1. orthorhombic tin(II) selenide (SnSe) in Pnma, orthorhombic, (100) surface: r²SCAN+rVV10 CBM depth below vacuum (semi-local functional) 3.71 eV, ionisation energy I at the semilocal level 4.33 eV [measured: electron affinity = 4.03 eV (orthorhombic (GeS-type, Pnma), (100) face, photoemission plus optical absorption), ionisation energy = 4.92 eV (orthorhombic (GeS-type, Pnma), (100) face, XPS secondary cut-off)]
2. tetragonal ZrCd in P4/nmm, tetragonal, (001) surface: DFT (r2SCAN) γ_surf 0.94 J m⁻²
3. BiWO4 in Cmcm: DFT (r2SCAN) E_f -1.91 eV atom⁻¹
4. orthorhombic Zn2GaAsN4 in Pmn2_1, orthorhombic, (010) surface: DFT (r2SCAN) ionisation energy 5.39 eV